1. ordered SnBr₀.₅I₁.₅ (P3m1, #156): SevenNet-l3i5+D3(BJ) (machine-learned potential) elastic stiffness c44 3.70 GPa, VRH Poisson's ratio 0.336
2. Al₃NPAs (P3m1, #156), +1% biaxial strain in the (0001) plane: PBEsol0 computed Eg (direct) 0.731 eV
3. Li₂O (Pn-3m, #224): DFT (PBE) (remark: doubtful) lowest q = 0 optical phonon frequency ν_opt (minus sign if imaginary) -41.52 cm-1
4. Sn₂NiCo (Pmm2, #25): rVV10 (remark: doubtful: it includes the strain energy of another functional's geometry) enthalpy of formation 0.09 eV per atom
5. ordered AlP₀.₂₅As₀.₇₅ (P-43m, #215), -1% uniaxial strain along [001]: HSE06@PBE computed VBM–CBM gap 1.93 eV
6. HfSiO₄ (P-6m2, #187), -2% biaxial strain in the (10-10) plane: DFT (PBEsol) (remark: without LO-TO splitting) highest-frequency Γ mode without LO–TO splitting 1201 cm-1 [experiment: unstrained HfSiO4 (I41/amd): highest zone-centre phonon 1022 cm⁻¹ (powder, Raman spectroscopy)]
7. GaN, +1% biaxial strain in the (0001) plane: DFT (PBE) strain energy Es 2.918 meV/atom, mean in-plane stress (negative in compression) 3.842 GPa
8. Pt₆Si₅ (P2₁/m, #11), -1% uniaxial strain along [010]: r2SCAN meta-GGA density of states within about 0.4 eV of the Fermi energy 0.149 states/eV per atom, strain energy Es 0.679 meV/atom, uniaxial stress (tension positive) -1.511 GPa
9. ordered Ge₀.₇₅Si₀.₂₅O₂ (C2/m, #12): rigid-ion Morse (force field) average volume per atom 9.1 A^3/atom
10. fcc PtH: AM05 (remark: doubtful: the cell is unstable against strain in DFT) incompressibility 254 GPa
11. Sb (Im-3m): DFT (PBEsol) density of states within about 0.2 eV of the Fermi energy 0.596 states/eV per atom, mean Fermi velocity ⟨vF⟩ 14.59 10⁵ m/s, Hill shear modulus 27.19 GPa, Young's modulus (Voigt–Reuss–Hill average) 72.32 GPa, VRH Poisson's ratio 0.330, vL (polycrystal) 3.702 km s⁻¹ [experiment: Sb (R-3m): shear modulus 19.61 GPa (polycrystal, 298 K), Young's modulus 78 GPa (293 K), Poisson's ratio 0.251, longitudinal speed of sound 3.14 km/s (298 K)]
12. ordered AlP₀.₅As₀.₅ (P3m1, #156), +1.2% biaxial strain in the (0001) plane: DFT-LDA average volume per atom 21.5 A^3/atom